Simulation summary

[PBEsol] Ca3Al [Pm-3m]: calculated density = 1.992 g cm⁻³, ⟨d_NN⟩ = 3.514 Å, lattice parameter along the a axis = 4.969 Å, mean Al-site bond distance (CN = 12) = 3.514 Å; vs experiment: Ca3Al (amorphous): density 1.8 g/cm³
[HSEsol] CaCuNiGa2 [No. 119]: calculated VBM–CBM gap = 0.00 eV
[PBEsol] CaYTeSe [No. 160]: direction-averaged ρλ = 20.28 10⁻¹⁶ Ω m², bulk resistivity × MFP, basal plane = 17.43 10⁻¹⁶ Ω m², c-axis resistivity–mean free path product = 30.13 10⁻¹⁶ Ω m², ν_H = 0.252, aggregate compressional wave velocity V_P = 4.503 km s⁻¹, v_t (polycrystal) = 2.592 km s⁻¹
[r2SCAN] GaBP2 [No. 156], ε_[1-100] = -1%, uniaxial: average Poisson strain = 0.159 %
[PET-OMat-S (machine-learned potential)] TaCuAg [No. 129] (remark: without LO-TO splitting): highest-frequency Γ mode without LO–TO splitting = 204 cm^-1
[TM] In2C [No. 194]: calculated VBM–CBM gap = 0.00 eV
[MACE-MPA-0 (machine-learned potential)] CaCu4P2 [No. 166], at the lattice parameters of CaCu4As2: minimum optical phonon frequency ω_min at the Γ point (imaginary modes negative) = 48.23 cm^-1
[r2SCAN] ilmenite nickel titanate [No. 148] (remark: not the ground state): E_form = -2.48 eV atom⁻¹; vs experiment: formation enthalpy -1202.4 kJ/mol (298 K)
[r2SCAN] Ta2Nb2S7Se [P3m1]: near-Fermi-level density of states (DOS, window half-width ≈ 0.4 eV) = 0.497 states/eV per atom
[PBEsol] HfCu3Se4 [No. 215]: near-Fermi-level density of states (DOS, window half-width ≈ 0.4 eV) = 0.658 states/eV per atom, G_Hill = 17.69 GPa, Hill Young's modulus E_H = 45.52 GPa, single-crystal elastic constant C11 = 71.89 GPa, single-crystal elastic constant C12 = 17.33 GPa, single-crystal elastic constant C44 = 13.15 GPa
[PBEsol+SOC] FeIr2Rh [No. 119], at 6 GPa: near-Fermi-level density of states (DOS, window half-width ≈ 0.2 eV) = 1.071 states/eV per atom, largest on-site spin moment = 2.541 μ_B, largest absolute orbital contribution to an atom's magnetic moment = 0.102 μ_B
[r2SCAN] Rh10SnPb [C2/m], +1% uniaxial strain along [100]: minimum optical phonon frequency ω_min at the Γ point (imaginary modes negative) = 75.58 cm^-1
[PBEsol] YHfIr2 [P4/mmm]: direction-averaged ρλ = 12.03 10⁻¹⁶ Ω m², bulk resistivity × MFP, basal plane = 16.07 10⁻¹⁶ Ω m², c-axis resistivity–mean free path product = 8.001 10⁻¹⁶ Ω m², ν_H = 0.350, aggregate compressional wave velocity V_P = 4.074 km s⁻¹, v_t (polycrystal) = 1.957 km s⁻¹
[r2SCAN] CdZnHg2STe3 [No. 38]: lattice parameter along the a axis = 4.442 Å, unit cell dimension b = 8.896 Å, c-axis lattice parameter = 12.58 Å, calculated density = 6.639 g cm⁻³, ⟨d_NN⟩ = 2.614 Å, minimum distance from Te to its nearest neighbors = 2.616 Å
[SevenNet-0 (machine-learned potential)] CoIn2Cu [P4/mmm] (remark: not the ground state): single-crystal elastic constant C44 = 31.56 GPa, ν_H = 0.422, aggregate compressional wave velocity V_P = 3.888 km s⁻¹, v_t (polycrystal) = 1.425 km s⁻¹, θ_D from the mean sound velocity = 190.4 K
[r2SCAN] Li2CaSiSe4 [No. 82]: m_e* = 0.73 m_e
[r2SCAN] BaTa2O6 [P-31m]: lattice parameter along the a axis = 5.351 Å, c-axis lattice parameter = 5.681 Å, calculated density = 7.016 g cm⁻³, ⟨d_NN⟩ = 2.070 Å, minimum distance from Ta to its nearest neighbors = 1.988 Å, largest Ta–ligand distance in the first coordination shell = 1.988 Å; vs experiment: BaTa2O6 (hexagonal, P6/mmm): density 7.65 g/cm³ (experimental density)
[LAK] NaSr4B3N6 [No. 229]: volume per atom = 15.6 Å³ per atom; vs experiment: volume 15.48 Å³/atom (diffraction)
[HSEsol] YPSe4 [No. 2], at 1.5 GPa: calculated VBM–CBM gap = 1.88 eV
[vdW-DF-cx] SrSnO3 [Imma], +1.5% shear strain between [010] and [100]: E(ε) − E(0) = 0.335 meV per atom, shear stress σ_s = 0.541 GPa
[HSE06] 4H-silicon carbide, biaxially strained by -1% in the (10-10) plane: calculated VBM–CBM gap = 3.13 eV; vs experiment: unstrained SiC (4H, P63mc): band gap 3.2 eV (indirect)
[HSE06] BaAuAs2 [No. 63]: near-Fermi-level density of states (DOS, window half-width ≈ 0.2 eV) = 0.331 states/eV per atom
[mBEEF] Zr3NbN4 [No. 139]: calculated VBM–CBM gap = 0.00 eV
[r2SCAN] MgGa2SiN4 [I-42m], at 3 GPa: lattice parameter along the a axis = 4.518 Å, c-axis lattice parameter = 8.455 Å, calculated density = 4.771 g cm⁻³, ⟨d_NN⟩ = 1.833 Å, minimum distance from Si to its nearest neighbors = 1.745 Å, largest Si–ligand distance in the first coordination shell = 1.745 Å